Calculated properties

crystal, symmetry, case, functional, mean atomic volume [Å3/atom], observed
SeO₂, Fdd2, -, PET-OMAD-S (machine-learned potential), 14, "SeO2 (P42/mbc): volume = 14.58 Å³/atom (139 K, diffraction)"
alpha-O, C2/m, initial structure: C2/m, LDA, 15, -